Simulation summary

compound & symmetry & case & method & remark & result & observed \\
\hline
AlBAs2 & - & atomically thin sheet & revPBE+D3(BJ) & - & electron affinity χ 3.33 eV & - \\
ZrVMn & Imma & +0.75% uniaxial strain along [010] & DFT-PBE & - & volume 15.5 Å3/atom & - \\
Sr3VCrO6 & C2/c & - & PBE+U & - & volume 13.6 Å3/atom & - \\
TaN & P63mc & - & optB88-vdW & - & density of states within about 0.2 eV of the Fermi energy 0.224 states/eV per atom & - \\
Li2Ga & Cmcm & (010) in-plane biaxial strain of +1.5% & DFT (r2SCAN) & doubtful & volume 15.4 Å3/atom & unstrained Li2Ga (Cmcm): volume = 15.83 Å³/atom (diffraction) \\
rhombohedral CrCl3 & R-3 & - & vdW-DF-C09 & - & theoretical energy gap 1.56 eV & optical gap = 1.76 eV (single crystal, low-temperature absorbance) \\
hexagonal WSi2 & P6222 & (0001) in-plane biaxial strain of +2.4% & DFT-PBE & - & E_strain 17.86 meV per atom; mean biaxial stress (tension positive) 8.400 GPa & - \\
In3Ag5S4 & Cm & - & DFT-PBEsol & - & min. S–1NN distance 2.343 angstrom; maximum first-shell S–neighbour separation r_max 2.790 angstrom & - \\
ordered Ge0.25Si0.75 & Cm & under uniaxial strain of -0.5% in the [100] direction & DFT-PBEsol & - & maximum first-shell Si–neighbour separation r_max 2.409 angstrom; average transverse strain 0.106 % & - \\
Sr2PbTi3O9 & P4/mmm & (001) in-plane biaxial strain of -0.5% & DFT-PBE & - & theoretical energy gap 1.84 eV & - \\
Cs2CdSe2O6 & R-3m & - & HSE06@PBE & - & theoretical lowest direct bandgap 5.737 eV & - \\
Zn3S2Te & I-4m2 & - & r²SCAN+D3(BJ) & - & compression modulus 69 GPa & - \\
InP & R-3m & - & PBE+D3 & - & theoretical energy gap 0.53 eV & InP (F-43m): band gap = 1.3 eV (300 K) \\
AlB3N4 & Imm2 & - & r²SCAN+D3(BJ) & - & theoretical energy gap 3.29 eV & - \\
RbLaF4 & R-3m & (0001) in-plane biaxial strain of +1.6% & optB88-vdW & - & E_strain 3.230 meV per atom; mean biaxial stress (tension positive) 1.641 GPa & - \\
NbWS3Se & P3m1 & (0001) in-plane biaxial strain of -2.4% & GFN1-xTB (tight binding) & doubtful: the average over energy may be far from the value at the Fermi level itself, and can even change the other way & density of states within about 0.2 eV of the Fermi energy 0.748 states/eV per atom & - \\
ordered AlAs0.5P0.5 & R3m & - & DFT-PBEsol & - & elastic constant C13 42.16 GPa; elastic constant C33 153.3 GPa; elastic constant C44 37.41 GPa & - \\
ordered Hf0.5Zr0.5N & P4/mmm & - & DFT-PBE & - & volume 11.9 Å3/atom & - \\
Hf2N & P42/mnm & P = 4 GPa & DFT (r2SCAN) & - & cell length a 5.280 angstrom; cell parameter along the c axis 3.223 angstrom; density ρ 13.71 g/cm³; mean NN distance 2.205 angstrom; min. Hf–1NN distance 2.205 angstrom; maximum first-shell Hf–neighbour separation r_max 2.221 angstrom & - \\
TaNbMo2O11 & R3m & - & hybrid DFT (HSE06) & - & theoretical lowest direct bandgap 3.749 eV & - \\
FePd3Ni3Al & P-4m2 & - & AM05 & - & density of states within about 0.2 eV of the Fermi energy 0.774 states/eV per atom; degree of spin polarisation around E_F -39.50 %; maximum atom-resolved spin moment 3.048 μ_B & - \\
Ge3N4 & I-43d & - & SevenNet-0 (machine-learned potential) & - & enthalpy of formation -0.06 eV atom⁻¹ & Ge3N4 (phase not stated): formation enthalpy = -67 kJ/mol (298 K) \\
LiInSeTe & I212121 & +0.75% biaxial strain in the (001) plane & AM05 & - & hole effective mass (harmonic mean over directions) 0.399 m_e; E_strain 0.518 meV per atom; mean biaxial stress (tension positive) 0.205 GPa & - \\
SiO2 & P6222 & -2.25% strain along the [0001] axis, no transverse cell relaxation & BKS (force field) & - & E_strain 5.130 meV per atom; tension-positive uniaxial stress -5.309 GPa & - \\
InBiS2 & P-6m2 & - & DFT-PBEsol & - & frequency of the lowest Γ-point optical mode (negative values denote imaginary frequencies) -48.93 cm-1 & - \\
CaTa2O6 & Fm-3m & - & hybrid DFT (HSE06) & - & theoretical energy gap 3.46 eV & CaTa2O6 (phase not stated): band gap = 4.0 eV \\
Sr2HfSnO6 & I4/m & - & MACE-MPA-0 (machine-learned potential) & - & volume 13.8 Å3/atom & - \\
CdZn2SSe2 & P3m1 & P = 0.5 GPa & DFT-PBEsol & - & frequency of the lowest Γ-point optical mode (negative values denote imaginary frequencies) 40.73 cm-1 & - \\
ordered Mg0.75Zn0.25S & Pm-3m & (001) biaxial strain, ε_∥ = -2.25%, ε_⊥ = 0 & r²SCAN0 & doubtful: the step to a band edge, which was taken from another method's bands, may not hold here & theoretical lowest direct bandgap 2.459 eV & - \\
B2 MgAg & - & - & EAM (force field) & - & volume 19.7 Å3/atom & volume = 16.85 Å³/atom (diffraction) \\
Zr3CN2 & Immm & -1% uniaxial strain along [001] & DFT-PBEsol & - & maximum first-shell N–neighbour separation r_max 2.303 angstrom; average transverse strain 0.230 % & - \\
Sn2CSi & P-4m2 & - & BLYP & doubtful & density of states within about 0.2 eV of the Fermi energy 0.099 states/eV per atom & - \\